Simulation summary

compound; symmetry; system; functional; remark; result; observed
Ga2Li2SSe3; P3m1, #156; -; PET-OMAD-S (machine-learned potential); doubtful: it includes the strain energy of another functional's geometry; formation energy -0.59 eV/atom; -
fluorite-type platinum dialuminide; Fm-3m, #225; -; PET-MAD-S 1.6 (machine-learned potential); -; volume 17.2 Å^3/atom; volume 17.20 Å³/atom (diffraction)
CaY; Pm-3m; -3% uniaxial strain along [110], other dimensions held; DFT-PBEsol; -; "D(E) averaged from about 0.2 eV below to about 0.2 eV above E_F 1.637 states/eV per atom; avg. Fermi velocity v_F 2.390 10⁵ m/s"; -
Al4HfTiO10; Amm2; +2.4% biaxial strain in the (001) plane, other dimensions held; MACE-MPA-0+D3(BJ) (machine-learned potential); -; "strain energy 15.76 meV/atom; mean in-plane stress σ_∥ (positive = tensile) 9.255 GPa"; -
ordered Ta0.25Nb0.75O2; C2/m, #12; -; DFT (r2SCAN); -; D(E) averaged from about 0.4 eV below to about 0.4 eV above E_F 0.421 states/eV per atom; -
Si8C3Ge5; Cm; -1.2% biaxial strain in the (001) plane; GFN1-xTB (tight binding); -; "D(E) averaged from about 0.4 eV below to about 0.4 eV above E_F 0.202 states/eV per atom; strain energy 3.308 meV/atom; mean in-plane stress σ_∥ (positive = tensile) -2.407 GPa"; -
CsCl-type HgLa; -; -; MS2; doubtful: it includes the strain energy of another functional's geometry; formation energy -0.57 eV/atom; -
Cl6KRbTi; F-43m, #216; uniaxially strained by +1% along [001]; DFT-PBEsol; -; volume 26.3 Å^3/atom; -
FeSi-type osmium monosilicide; P213, #198; -; DFT-PBEsol; -; volume 13.4 Å^3/atom; volume 13.22 Å³/atom (diffraction)
InGa4AlN6; Cm; +2% biaxial strain in the (010) plane; MS2; -; electron effective mass 0.14 m_e; -
Ge5Si2Sn5; Cm, #8; +3.6% shear deformation between [100] and [010]; DFT-PBE; -; "average nearest-neighbor distance 2.548 Å; smallest first-neighbour distance of germanium 2.455 Å; longest Ge–X distance (X = first-shell neighbor) 2.741 Å"; -
Ag6GaSb; Pmm2, #25; uniaxially strained by -2.25% along [100], zero transverse strain; optB88-vdW; -; D(E) averaged from about 0.2 eV below to about 0.2 eV above E_F 0.289 states/eV per atom; -
CuNi2Pb; P3m1, #156; -; DFT-PBE; -; "crystallographic density D_x 11.22 g cm⁻³; average nearest-neighbor distance 2.610 Å; unit-cell parameter a 4.327 Å; unit-cell parameter c 10.62 Å"; -
hexagonal WC; P-6m2; -; DFT-PBEsol; -; product of resistivity and electron mean free path along the c direction 26.96 10⁻¹⁶ Ω m²; -
Ho2MnSe4; I-42d, #122; -; DFT-PBE; -; formation energy -1.70 eV/atom; -
beta-quartz GeO2; P6222; at 6 GPa; DFT (r2SCAN); -; theoretical minimum vertical band gap 3.755 eV; GeO2 (rutile, P42/mnm) at ambient pressure: band gap 4.68 eV (10 K, optical absorption)
D022 niobium trialuminide; I4/mmm, #139; under biaxial strain of +2.25% in the (001) plane; DFT (LDA); -; volume 15.9 Å^3/atom; -
ZrWSe8; P422; -; PET-OMat-S (machine-learned potential); -; "Voigt–Reuss–Hill shear modulus 35.34 GPa; modulus of elasticity (Hill average) 85.85 GPa; elastic stiffness coefficient c11 115.5 GPa; elastic stiffness coefficient c12 23.93 GPa; elastic stiffness coefficient c13 12.53 GPa; elastic stiffness coefficient c33 122.5 GPa"; -
Cd3Mg2O8Zn3; P3m1, #156; uniaxially strained by +1.2% along [0001]; DFT-PBEsol; -; "unit-cell parameter a 3.339 Å; unit-cell parameter c 22.31 Å; crystallographic density D_x 5.475 g cm⁻³; average nearest-neighbor distance 2.007 Å; smallest first-neighbour distance of zinc 1.950 Å; longest Zn–X distance (X = first-shell neighbor) 2.021 Å"; -
Ge2SnV; P-4m2, #115; -; DFT-PBEsol; -; volume 25.3 Å^3/atom; -
GaLuPb; Imma, #74; -; MACE-MPA-0 (machine-learned potential); -; "Voigt–Reuss–Hill shear modulus 16.49 GPa; modulus of elasticity (Hill average) 43.23 GPa"; -
ordered Si0.75Ge0.25O2; Pmmm, #47; uniaxially strained by +1.5% along [100], zero transverse strain; DFT (LDA); -; hole conductivity effective mass (directional harmonic mean) 1.253 m_e; -
CaSn; Cmcm, #63; uniaxially strained by +2% along [001], zero transverse strain; DFT-PBE; -; "average nearest-neighbor distance 3.127 Å; smallest first-neighbour distance of calcium 3.275 Å; longest Ca–X distance (X = first-shell neighbor) 3.818 Å"; -
zinc pyroarsenate; C2/m, #12; -; DFT (r2SCAN); -; hole conductivity effective mass (directional harmonic mean) 1.858 m_e; -
C7Hf5Zr2; C2/m, #12; under biaxial strain of -3% in the (100) plane; DFT (LDA); -; D(E) averaged from about 0.4 eV below to about 0.4 eV above E_F 0.147 states/eV per atom; -
HfPtSe4; P2/m; +1% biaxial strain in the (100) plane; r²SCAN+D3(BJ); -; "longest Hf–X distance (X = first-shell neighbor) 2.674 Å; strain perpendicular to the (100) plane -0.897 %"; -
Li2NaTe3; P-62m, #189; -; DFT-PBEsol; -; "crystallographic density D_x 4.274 g cm⁻³; average nearest-neighbor distance 2.973 Å; unit-cell parameter a 7.873 Å; unit-cell parameter c 6.074 Å; average Te-site bond length (first coordination sphere) 2.924 Å"; -
γ-magnesium dihydride; Pbcn, #60; -; DFT-PBE; -; "lowest optical phonon frequency at Γ (imaginary shown as negative) 177.9 cm⁻¹; mean high-frequency relative permittivity 4.020; static refractive index n(0) averaged over directions 2.005"; MgH2 (P42/mnm): refractive index 1.95 (at 589 nm, middle principal value)
Ga4Na9; Cmcm, #63; under biaxial strain of -1.5% in the (001) plane; DFT (r2SCAN); doubtful; D(E) averaged from about 0.4 eV below to about 0.4 eV above E_F 0.391 states/eV per atom; -
Ce2O6Sn; P-3m1, #164; -; BLYP+U; doubtful; hole conductivity effective mass (directional harmonic mean) 2.167 m_e; -
ordered Si1.5Ge0.5Pb; F222, #22; -; MACE-MPA-0 (machine-learned potential); without LO-TO splitting; top zone-centre optical mode 338 cm⁻¹; -
ordered Zr0.5Ti0.5S2; P4/nbm, #125; initialized in the P4/nbm phase; PBE0; -; theoretical energy gap 1.86 eV; -